Computed values

Experimentally, the (110) surface of GaP (F-43m) has an ionisation energy of 6.01 eV ((110) face). At the GGA-PBEsol level, the (110) surface of zinc-blende GaP (F-43m) (7.7 Å film) shows an ionization energy of 5.37 eV.
According to GGA-PBE, HfZrNbGeO8 (P222, orthorhombic) (remark: doubtful) has a density of states within about 0.4 eV of the Fermi level of 0.225 states/eV per atom.